DFT results

With GGA-PBEsol, we obtain for Y2RuCo3 (R-3m) (remark: without LO-TO splitting) a highest optical phonon frequency at Γ of 257 cm⁻¹. With r²SCAN, we obtain for KTlI2 (R3m, No. 160) (uniaxially strained by +4.5% along [11-20], zero transverse strain) (remark: without LO-TO splitting) a highest optical phonon frequency at Γ of 100 cm⁻¹. Calculations on As4Se3 (tetraarsenic triselenide) (R-3m, No. 166) with MACE-MPA-0+D3(BJ) (machine-learned potential) (remark: without LO-TO splitting) yield a highest optical phonon frequency at Γ of 248 cm⁻¹. Calculations on 6H-zinc monosulfide (under an applied pressure of 4.5 GPa) with GGA-PBEsol (remark: without LO-TO splitting) yield a highest optical phonon frequency at Γ of 361 cm⁻¹. In the lab, ZnS (F-43m) at ambient pressure shows a highest zone-centre phonon of 277 cm⁻¹ (Raman scattering at room temperature).